Simulation summary

## Mg3Y6Al2In (Immm), sheared by +3% between the [010] and [001] axes
WC results
theoretical band gap: 0.00 eV

## Ba4Zr3PbO12 (Im-3m), -0.8% [111] uniaxial strain
DFT (r2SCAN) results
lowest optical phonon at the zone centre (negative if imaginary): 48.30 cm⁻¹

## CaAlGa3 (I-4m2)
hybrid DFT (HSE06) results
density of states within about 0.2 eV of the Fermi level: 0.188 states/eV per atom

## La2MnO4 (I4/mmm), pressure: 16 GPa
DFT-PBEsol results
highest zone-centre vibration of the computed cell: 681.5 cm⁻¹
largest spin moment on one atom: 2.337 μB
density of states within about 0.4 eV of the Fermi level: 0.233 states/eV per atom

## ZrSHCl (R3m), +2.4% [1-100] uniaxial strain
PET-OMat-S+D3(BJ) (machine-learned potential) results
energy relative to the unstrained cell: 4.432 meV/atom
uniaxial stress, positive in tension: 3.544 GPa

## ordered Ga0.5In0.5P (C2/m)
DFT (r2SCAN) results
remark: doubtful
static dielectric constant: 13.1

## Rb2HfBr4I2 (C2/m)
PET-OMat-S (machine-learned potential) results
bulk modulus: 6 GPa

## Cd4Hg2Se2TeS3 (C2)
DFT-PBEsol results
remark: without LO-TO splitting
highest zone-center phonon frequency: 269 cm⁻¹

## ZnPbSn2Te4 (P2/m)
DFT (r2SCAN) results
lowest optical phonon at the zone centre (negative if imaginary): -69.20 cm⁻¹

## Pt2RhAl (P4/mmm)
HSE12 results
elastic Debye temperature: 392.6 K

## Cd4MgZnSe5Te (Cm), -1% isotropic strain within the (001) plane
DFT (r2SCAN) results
remark: without LO-TO splitting
highest zone-center phonon frequency: 300 cm⁻¹

## SrInGaSnO6 (R3), on the lattice of SrAlInSnO6
DFT-PBEsol results
static dielectric constant: 12.4

## CuSi2P3 (Imm2), pressure: 9 GPa
PET-OMAD-S (machine-learned potential) results
mean lattice thermal conductivity at 300 K: 20.10 W/(m K)
mean lattice thermal conductivity at 300 K with a single isotope of each element: 20.38 W/(m K)

## strontium gallate (Pnma)
hybrid DFT (HSE06) results
theoretical band gap: 4.71 eV
expt.: SrGa2O4 (phase not stated): optical gap 4.7 eV (optical absorption)

## Ca2La2Ir (P4/mmm)
r²SCAN+rVV10 results
density of states within about 0.2 eV of the Fermi level: 0.764 states/eV per atom

## ReFePt (P3m1)
WC results
remark: not the ground state
volume: 13.6 Å³ per atom

## tantalum diarsenide (C2/m)
mBEEF results
theoretical band gap: 0.00 eV

## Hg2SnGeP4 (I-4)
LAK results
volume: 25.1 Å³ per atom

## Ga4PAs2Sb (I-4)
DFT (LDA) results
formation energy: -0.27 eV per atom

## Ca2In3GaTe8 (Pm), +1.2% biaxial strain in the (010) plane
GW (G₀W₀@r²SCAN) results
theoretical smallest direct gap: 1.967 eV

## InAlO3 (R3m), +1% [11-20] uniaxial strain
DFT (r2SCAN) results
volume: 10.9 Å³ per atom

## WPt5 (P-62m), +1% [1-100] uniaxial strain
DFT (r2SCAN) results
remark: without LO-TO splitting
highest zone-center phonon frequency: 184 cm⁻¹

## D022 VPt3 (I4/mmm), +0.75% [110] uniaxial strain
hybrid DFT (HSE06) results
net magnetic moment: 0.30 μB per atom
expt.: unstrained VPt3 (I4/mmm): saturation moment per atom 0.025 μB (4.2 K, high-field magnetization to 150 kOe)

## ZnAlBSe4 (I-4)
OFR2 results
volume: 21.6 Å³ per atom

## BeZn3S2Se2 (Pm)
hybrid DFT (HSE06) results
density: 4.437 g/cm³
mean distance to the nearest neighbour: 2.282 Å
lattice constant a: 6.310 Å
lattice constant b: 3.819 Å
lattice constant c: 6.637 Å
β of the conventional cell: 90.07 °

## Au2InGaTe4 (P1)
r²SCAN+D3(BJ) results
mean electron effective mass: 0.36 electron masses

## TiCrNiAl (F-43m)
DFT-PBEsol results
density of states within about 0.2 eV of the Fermi level: 1.470 states/eV per atom
mean Fermi velocity: 1.261 10⁵ m/s
spin polarisation near the Fermi level: -78.77 %
shear modulus (Hill average): 55.33 GPa
Young's modulus (Hill average): 149.5 GPa
elastic constant C11: 204.6 GPa

## Ni2Ga2Sn (P-3m1)
DFT (LDA) results
density of states within about 0.2 eV of the Fermi level: 0.263 states/eV per atom

## ordered Rb0.5Li0.5Cl (P4/nmm), +2.4% [001] uniaxial strain
r²SCAN+D3(BJ) results
lowest optical phonon at the zone centre (negative if imaginary): 41.15 cm⁻¹
mean electronic relative permittivity: 2.449
long-wavelength refractive index (mean over directions): 1.565
birefringence (extraordinary less ordinary index): -0.018

## Hf2TiPt9 (P-3m1), -0.75% isotropic strain within the (0001) plane
hybrid DFT (HSE06) results
density of states within about 0.4 eV of the Fermi level: 0.281 states/eV per atom
energy relative to the unstrained cell: 2.781 meV/atom
mean in-plane stress, positive in tension: -3.850 GPa

## CsAgSnCl6 (P312), sheared by +2.25% between the [11-20] and [1-100] axes
DFT-PBEsol results
theoretical smallest direct gap: 1.713 eV

## TiSi3C4 (Pmm2), +1% biaxial strain in the (001) plane, other dimensions held
DFT (r2SCAN) results
mean distance to the nearest neighbour: 1.916 Å
shortest distance from Ti to its first shell of neighbours: 2.019 Å
longest distance from Ti to its first shell of neighbours: 2.049 Å